DFT (PBEsol) predicts that delta′-niobium nitride has an elastic constant C13 of 179.7 GPa, an elastic constant C33 of 667.9 GPa, an elastic constant C44 of 212.1 GPa, a directionally averaged bare plasma frequency of 3.479 eV, a basal-plane Drude plasma energy ħω_p of 3.246 eV and a c-axis unscreened plasma energy of 3.902 eV. When NbN (Fm-3m) is measured, the plasma energy is 7.17 eV (film, 295 K, Drude-Lorentz fit to published optical spectra) and the plasma energy is 9.15 eV (film, Drude-Lorentz fit to a published dielectric function).
DFT (r2SCAN) gives AgCuSn2 (space group No. 164) an elastic constant C13 of 49.43 GPa, an elastic constant C33 of 119.2 GPa, an elastic constant C44 of 35.43 GPa, a directionally averaged bare plasma frequency of 7.487 eV, a basal-plane Drude plasma energy ħω_p of 8.017 eV and a c-axis unscreened plasma energy of 6.293 eV.
DFT (PBEsol) predicts that IrRhAl2 (space group No. 156) has an elastic constant C13 of 92.97 GPa, an elastic constant C33 of 392.2 GPa, an elastic constant C44 of 29.39 GPa, a directionally averaged bare plasma frequency of 5.861 eV, a basal-plane Drude plasma energy ħω_p of 6.720 eV and a c-axis unscreened plasma energy of 3.569 eV.
DFT (PBEsol) predicts that MoP (space group I41md) has an elastic constant C13 of 167.6 GPa, an elastic constant C33 of 326.5 GPa, an elastic constant C44 of 111.8 GPa, a VRH Poisson's ratio of 0.284, a longitudinal wave velocity of the polycrystalline aggregate of 7.345 km/s and a transverse acoustic velocity v_T in polycrystalline form of 4.036 km/s.
PBE+D3(BJ) predicts that zinc silicon nitride (space group No. 160) (-1.5% biaxial strain in the (0001) plane) has an elastic constant C13 of 100.7 GPa, an elastic constant C33 of 396.0 GPa, an elastic constant C44 of 73.27 GPa, a strain energy of 6.054 meV per atom, an avg. in-plane stress (+ = tension) of -6.196 GPa and a VRH Poisson's ratio of 0.292.
DFT (PBEsol) gives Sr2PBr (space group R-3m) an elastic constant C13 of 19.93 GPa, an elastic constant C33 of 46.90 GPa, an elastic constant C44 of 19.81 GPa, a VRH Poisson's ratio of 0.243, a longitudinal wave velocity of the polycrystalline aggregate of 3.952 km/s and a transverse acoustic velocity v_T in polycrystalline form of 2.301 km/s.
DFT (PBEsol) gives D022 NbPd3 (space group No. 139) an elastic constant C13 of 177.8 GPa, an elastic constant C33 of 329.6 GPa, an elastic constant C44 of 124.2 GPa, a VRH Poisson's ratio of 0.316, a longitudinal wave velocity of the polycrystalline aggregate of 5.587 km/s and a transverse acoustic velocity v_T in polycrystalline form of 2.897 km/s.
DFT (PBEsol) predicts that AgAl (space group No. 141) has an elastic constant C13 of 76.11 GPa, an elastic constant C33 of 162.7 GPa, an elastic constant C44 of 8.36 GPa, a VRH Poisson's ratio of 0.436, a longitudinal wave velocity of the polycrystalline aggregate of 4.188 km/s and a transverse acoustic velocity v_T in polycrystalline form of 1.412 km/s.
DFT (LDA) gives LuBSe3 (space group No. 167) an elastic constant C13 of 49.72 GPa, an elastic constant C33 of 67.28 GPa, an elastic constant C44 of 29.72 GPa, a VRH Poisson's ratio of 0.327, a longitudinal wave velocity of the polycrystalline aggregate of 4.042 km/s and a transverse acoustic velocity v_T in polycrystalline form of 2.049 km/s.
DFT (PBEsol) predicts that NiAs-type nickel(II) telluride (space group No. 194) has an elastic constant C13 of 82.56 GPa, an elastic constant C33 of 177.4 GPa, an elastic constant C44 of 32.21 GPa, a directionally averaged bare plasma frequency of 5.970 eV, a basal-plane Drude plasma energy ħω_p of 5.614 eV and a c-axis unscreened plasma energy of 6.626 eV.
DFT (r2SCAN) gives SbAuPdSn (space group No. 156) an elastic constant C13 of 69.74 GPa, an elastic constant C33 of 172.7 GPa, an elastic constant C44 of 30.91 GPa, a directionally averaged bare plasma frequency of 6.440 eV, a basal-plane Drude plasma energy ħω_p of 6.847 eV and a c-axis unscreened plasma energy of 5.537 eV.
DFT (PBE) predicts that MgTiSe3 (space group No. 148) has an elastic constant C13 of 40.18 GPa, an elastic constant C33 of 93.70 GPa, an elastic constant C44 of 24.40 GPa, a VRH Poisson's ratio of 0.305, a longitudinal wave velocity of the polycrystalline aggregate of 4.543 km/s and a transverse acoustic velocity v_T in polycrystalline form of 2.407 km/s.
DFT (PBEsol) gives TaMo2 (space group I4/mmm) an elastic constant C13 of 166.2 GPa, an elastic constant C33 of 436.3 GPa, an elastic constant C44 of 103.1 GPa, a VRH Poisson's ratio of 0.305, a longitudinal wave velocity of the polycrystalline aggregate of 5.678 km/s and a transverse acoustic velocity v_T in polycrystalline form of 3.008 km/s.
DFT (PBEsol) predicts that wurtzite cadmium sulfide has an elastic constant C13 of 45.40 GPa, an elastic constant C33 of 95.75 GPa, an elastic constant C44 of 15.00 GPa, a VRH Poisson's ratio of 0.372, a longitudinal wave velocity of the polycrystalline aggregate of 4.187 km/s and a transverse acoustic velocity v_T in polycrystalline form of 1.893 km/s. Measurements on it find a C13 of 46.38 GPa (hexagonal, single crystal), a C33 of 93.61 GPa (hexagonal, single crystal, 298 K), a C44 of 14.3 GPa (wurtzite, single crystal, isothermal, static bending and torsion), a Poisson's ratio of 0.38, a longitudinal speed of sound of 4.5 km/s (single crystal, 300 K, piezoelectrically active mode) and a transverse speed of sound of 1.8 km/s (300 K).
DFT (PBEsol) predicts that B2AsSb (space group No. 160) (-0.75% uniaxial strain along [0001]) has an elastic constant C13 of 42.78 GPa, an elastic constant C33 of 295.0 GPa, an elastic constant C44 of 93.94 GPa, a strain energy of 0.778 meV per atom, a longitudinal stress in uniaxial tension (+) or compression (−) of -2.115 GPa and a VRH Poisson's ratio of 0.172.
DFT (PBE) predicts that Al2NP (space group No. 166) has an elastic constant C13 of 87.86 GPa, an elastic constant C33 of 312.9 GPa, an elastic constant C44 of 73.24 GPa, a VRH Poisson's ratio of 0.357, a longitudinal wave velocity of the polycrystalline aggregate of 7.655 km/s and a transverse acoustic velocity v_T in polycrystalline form of 3.611 km/s.